First-principles data

Compound  Symmetry  Functional  Computed E_gap [eV]  experiment
indium monoselenide  Pnnm  DFT-HSE06  1.23  InSe (R3m): band gap = 1.35 eV (at an unstated temperature, from exciton peaks in transmission)